Simulation summary

Measurements on FeF2 (P42/mnm) find a bulk modulus of 103.7 GPa (298 K, from measured elastic constants). We ran PBEsol on rutile FeF2 and found that its bulk modulus B is 112 GPa.

We ran PW91 on Na3Cl2Br [P-6m2] and found that its bulk modulus B is 24 GPa.

When ordered ScTa0.5Nb0.5O4 [C2] is calculated with SevenNet-l3i5 (machine-learned potential), the bulk modulus B is 141 GPa.

When InPd3 [Pm-3m] is calculated with PET-OMAD-S (machine-learned potential), the bulk modulus B is 157 GPa.

We ran SevenNet-l3i5 (machine-learned potential) on W6Ta [Fmmm] and found that its bulk modulus B is 293 GPa.

Experiment gives GaAs (zincblende, F-43m) a bulk modulus of 78.9 GPa (low-temperature limit). We ran PET-OMAD-S (machine-learned potential) on wurtzite GaAs and found that its bulk modulus B is 65 GPa.

When La (Fm-3m) is measured, the bulk modulus is 23.1 GPa (fcc). We ran r2SCAN on face-centered cubic La and found that its bulk modulus B is 22 GPa.

When cubic perovskite BaNbO3 [Pm-3m] is calculated with SevenNet-l3i5 (machine-learned potential), the bulk modulus B is 167 GPa.

When InGaAl2Sb4 [Pmm2] is calculated with r2SCAN, the bulk modulus B is 52 GPa.

When CdCuMg2 [Fm-3m] is calculated with SevenNet-0 (machine-learned potential), the bulk modulus B is 62 GPa.

When InY3N4 [Cmmm] is calculated with CHGNet 0.3.0 (machine-learned potential), the bulk modulus B is 145 GPa.

When InGaAsBi [Pmm2] is calculated with PBE, the bulk modulus B is 41 GPa.

When BiCuRb2Cl6 [P4/mmm] is calculated with PET-MAD-S 1.6 (machine-learned potential), the bulk modulus B is 31 GPa.

When VTiSi2 [Cmmm] is calculated with PET-MAD-S 1.6 (machine-learned potential), the bulk modulus B is 146 GPa.

We ran r²SCAN+rVV10 on tetragonal FeTe [P4/nmm] (remark: doubtful: the cells may be in different spin or electronic states, so their differences needn't come from the stated change) and found that its bulk modulus B is 33 GPa.

We ran MACE-MPA-0 (machine-learned potential) on Ru3PtGeSi3 [Pm] and found that its bulk modulus B is 192 GPa.